| Formula | Space group | Case | Method | Remark | Result | observed |
|---|---|---|---|---|---|---|
| CoNi3Si4Y2 | P-4m2, tetragonal | under biaxial strain of +0.5% in the (100) plane | PBEsol | - | lattice constant c 9.549 Å; density 6.038 g/cm³; mean distance to the nearest neighbour 2.432 Å; shortest distance from Y to its first shell of neighbours 2.980 Å; longest distance from Y to its first shell of neighbours 3.101 Å; strain normal to the (100) plane -0.347 % | - |
| Cl2CsHgNO3 | P63/mmc, hexagonal | under biaxial strain of +1% in the (10-10) plane | r2SCAN | - | lattice constant c 11.53 Å; density 4.391 g/cm³; mean distance to the nearest neighbour 1.933 Å; shortest distance from Cl to its first shell of neighbours 2.315 Å; longest distance from Cl to its first shell of neighbours 2.315 Å; strain normal to the (10-10) plane -0.744 % | - |
| CuGeOS | P4/nmm, tetragonal | - | r2SCAN+rVV10 | doubtful: two programs disagree under rev-vdW-DF2 | lattice constant c 12.15 Å | - |
| ZnSnSb2 | I-42d | -1.5% uniaxial strain along [100] | r2SCAN | - | lattice constant c 12.73 Å; density 5.655 g/cm³; mean distance to the nearest neighbour 2.688 Å; shortest distance from Sn to its first shell of neighbours 2.830 Å; longest distance from Sn to its first shell of neighbours 2.832 Å; mean transverse strain 0.506 % | unstrained ZnSnSb2 (I-42d): a = 6.284, c = 12.556 Å (295 K, powder XRD); unstrained ZnSnSb2 (chalcopyrite, I-42d): density 5.752 g/cm³ (X-ray) |
| Ag4LaO4Y3 | I4mm, tetragonal | under biaxial strain of +2% in the (100) plane | r2SCAN | - | lattice constant c 15.41 Å; density 6.329 g/cm³; mean distance to the nearest neighbour 2.454 Å; shortest distance from Y to its first shell of neighbours 2.227 Å; longest distance from Y to its first shell of neighbours 2.234 Å; strain normal to the (100) plane -0.798 % | - |
| AuIn4Pd5 | P4/mmm, tetragonal | under biaxial strain of +1% in the (100) plane | r2SCAN | - | lattice constant c 16.30 Å; density 11.40 g/cm³; mean distance to the nearest neighbour 2.807 Å; shortest distance from Pd to its first shell of neighbours 2.759 Å; longest distance from Pd to its first shell of neighbours 3.321 Å; strain normal to the (100) plane -1.579 % | - |
| chalcopyrite CuInS2 | I-42d, tetragonal | +1% strain applied along the [100] axis | PBEsol | - | lattice constant c 11.01 Å; density 4.835 g/cm³; mean distance to the nearest neighbour 2.336 Å; shortest distance from Cu to its first shell of neighbours 2.285 Å; longest distance from Cu to its first shell of neighbours 2.286 Å; mean transverse strain -0.398 % | unstrained CuInS2 (roquesite, I-42d): density 4.8 g/cm³; unstrained CuInS2 (tetragonal, I-42d): a = 5.517, c = 11.122 Å |
| Au7PtZr | Imm2, orthorhombic | - | r2SCAN | doubtful: two programs disagree under PBEsol | lattice constant c 8.807 Å | - |
| Al3Cu2 | P-3m1, trigonal | under biaxial strain of -1.6% in the (10-10) plane | r2SCAN | - | lattice constant c 4.910 Å; density 4.854 g/cm³; mean distance to the nearest neighbour 2.425 Å; shortest distance from Cu to its first shell of neighbours 2.410 Å; longest distance from Cu to its first shell of neighbours 2.916 Å; strain normal to the (10-10) plane 1.270 % | unstrained Al3Cu2 (τ3, P-3m1): a = 4.106, c = 5.094 Å |
| Ba3Mg4Zn2Sb6 | P31m | -2.4% uniaxial strain along [11-20] | HSE06 | - | lattice constant c 8.173 Å; density 4.905 g/cm³; mean distance to the nearest neighbour 2.936 Å; shortest distance from Sb to its first shell of neighbours 2.772 Å; longest distance from Sb to its first shell of neighbours 2.907 Å; mean transverse strain 0.608 % | - |
| La2MgO6Ta | R-3, rhombohedral | under biaxial strain of -3% in the (11-20) plane | r2SCAN | - | lattice constant c 12.85 Å; density 7.876 g/cm³; mean distance to the nearest neighbour 2.087 Å; shortest distance from La to its first shell of neighbours 2.395 Å; longest distance from La to its first shell of neighbours 2.438 Å; strain normal to the (11-20) plane 2.268 % | - |
| chalcopyrite CuGaTe2 | - | +1.5% strain applied along the [100] axis | HSE06 | - | lattice constant c 11.97 Å; density 5.806 g/cm³; mean distance to the nearest neighbour 2.612 Å; shortest distance from Te to its first shell of neighbours 2.601 Å; longest distance from Te to its first shell of neighbours 2.646 Å; mean transverse strain -0.503 % | unstrained CuGaTe2 (chalcopyrite, I-42d): a = 6.013, c = 11.93 Å (298 K), density 5.99 g/cm³ |
| Y2C electride | R-3m | -1.5% biaxial strain in the (10-10) plane | r2SCAN | - | lattice constant c 18.08 Å; density 4.645 g/cm³; mean distance to the nearest neighbour 2.469 Å; shortest distance from C to its first shell of neighbours 2.469 Å; longest distance from C to its first shell of neighbours 2.494 Å; strain normal to the (10-10) plane 0.690 % | unstrained Y2C (R-3m): a = 3.625, c = 17.964 Å (diffraction) |
| ilmenite-type O3SiZn | R-3, rhombohedral | under biaxial strain of +1% in the (10-10) plane | HSE06 | - | lattice constant c 13.97 Å; density 5.148 g/cm³; mean distance to the nearest neighbour 1.814 Å; shortest distance from Zn to its first shell of neighbours 1.977 Å; longest distance from Zn to its first shell of neighbours 1.996 Å; strain normal to the (10-10) plane -0.638 % | unstrained O3SiZn (ilmenite, R-3): a = 4.746, c = 13.757 Å, density 5.253 g/cm³ (X-ray density, powder X-ray diffraction) |
| AgAu | R-3m | - | PBEsol | doubtful | lattice constant c 14.02 Å | - |
| AlRh2W | P4/mmm, tetragonal | under biaxial strain of -1% in the (100) plane | r2SCAN | - | lattice constant c 6.905 Å; density 12.63 g/cm³; mean distance to the nearest neighbour 2.592 Å; shortest distance from W to its first shell of neighbours 2.731 Å; longest distance from W to its first shell of neighbours 2.840 Å; strain normal to the (100) plane 0.639 % | - |
| SeTl2 | P-3m1, trigonal | - | r2SCAN | doubtful | lattice constant c 5.801 Å | - |
| S2Se2SnZr | P-4, tetragonal | under biaxial strain of +1.6% in the (110) plane | r2SCAN | - | lattice constant c 10.82 Å; density 3.749 g/cm³; mean distance to the nearest neighbour 2.468 Å; shortest distance from S to its first shell of neighbours 2.408 Å; longest distance from S to its first shell of neighbours 2.427 Å; strain normal to the (110) plane -1.436 % | - |
| Li7NbO6 | R3 | -1% biaxial strain in the (11-20) plane | r2SCAN | - | lattice constant c 14.41 Å; density 3.127 g/cm³; mean distance to the nearest neighbour 1.903 Å; shortest distance from O to its first shell of neighbours 1.843 Å; longest distance from O to its first shell of neighbours 2.079 Å; strain normal to the (11-20) plane 0.838 % | - |
| HI2Lu | P63/mmc, hexagonal | -0.8% strain applied along the [11-20] axis | HSE06+D3 | doubtful: the cell may not be fully relaxed | lattice constant c 15.82 Å; density 6.838 g/cm³; mean transverse strain 0.324 % | - |
| NaVS2 | R3m | +2% uniaxial strain along [11-20] | PBEsol | not the ground state | lattice constant c 19.86 Å; density 3.246 g/cm³; mean distance to the nearest neighbour 2.515 Å; shortest distance from S to its first shell of neighbours 2.414 Å; longest distance from S to its first shell of neighbours 2.433 Å; mean transverse strain -0.920 % | unstrained NaVS2 (R3m): a = 3.346, c = 21.02 Å (diffraction) |
| Ti2CrIr2CuGa2 | P-4m2 | +1% uniaxial strain along [100] | PBEsol | - | lattice constant c 5.989 Å; density 11.16 g/cm³; mean distance to the nearest neighbour 2.590 Å; shortest distance from Cu to its first shell of neighbours 2.592 Å; longest distance from Cu to its first shell of neighbours 2.631 Å; mean transverse strain -0.315 % | - |
| BiRhF6 | R-3 | - | HSE06 | - | lattice constant c 14.69 Å; density 5.448 g/cm³; mean distance to the nearest neighbour 2.011 Å | - |
| In3Al3P5Sb | P3m1 | +1.5% biaxial strain in the (10-10) plane | r2SCAN | - | lattice constant c 20.54 Å; density 3.920 g/cm³; mean distance to the nearest neighbour 2.480 Å; shortest distance from Al to its first shell of neighbours 2.378 Å; longest distance from Al to its first shell of neighbours 2.680 Å; strain normal to the (10-10) plane -1.067 % | - |
| LaPtGaN | P4/nmm | -1.2% uniaxial strain along [100] | r2SCAN | - | lattice constant c 8.968 Å; density 9.857 g/cm³; mean distance to the nearest neighbour 2.174 Å; shortest distance from Ga to its first shell of neighbours 1.935 Å; longest distance from Ga to its first shell of neighbours 1.935 Å; mean transverse strain 0.442 % | - |
| B5GaP6 | P3m1, trigonal | under biaxial strain of -3% in the (10-10) plane | r2SCAN | - | lattice constant c 16.08 Å; density 3.504 g/cm³; mean distance to the nearest neighbour 1.955 Å; shortest distance from B to its first shell of neighbours 1.913 Å; longest distance from B to its first shell of neighbours 1.998 Å; strain normal to the (10-10) plane 0.931 % | - |
| C2H9N11O8 | C2/c, monoclinic | - | r2SCAN+D3(BJ) | doubtful: two programs disagree under rVV10 | lattice constant c 12.66 Å | a = 11.892, b = 8.131, c = 13.038 Å (295 K, X-ray diffraction, on the paper's own axes) |
| Mo4AlGeC2 | P-6m2 | -1.2% biaxial strain in the (10-10) plane | r2SCAN | - | lattice constant c 12.84 Å; density 8.043 g/cm³; mean distance to the nearest neighbour 2.257 Å; shortest distance from Mo to its first shell of neighbours 2.099 Å; longest distance from Mo to its first shell of neighbours 2.137 Å; strain normal to the (10-10) plane 1.061 % | - |
| Ge9Pb | I-4m2, tetragonal | under biaxial strain of -0.5% in the (100) plane | r2SCAN | - | lattice constant c 29.02 Å; density 5.882 g/cm³; mean distance to the nearest neighbour 2.489 Å; shortest distance from Pb to its first shell of neighbours 2.659 Å; longest distance from Pb to its first shell of neighbours 2.659 Å; strain normal to the (100) plane 0.290 % | - |
| Mg2Hg2ZnTe5 | I-4m2 | - | PBEsol | doubtful | lattice constant c 31.94 Å | - |
| PtSe6Sn2 | P-3m1, trigonal | - | r2SCAN+rVV10 | doubtful: two programs disagree under rev-vdW-DF2 | lattice constant c 17.83 Å | - |
| Mo2Se10Sn3 | C2/m, monoclinic | - | r2SCAN+rVV10 | doubtful: the cells may differ in a second way, such as a distortion that only some of them made, so their differences needn't come from the stated change | lattice constant c 6.002 Å; density 5.980 g/cm³; β of the conventional cell 91.66 ° | - |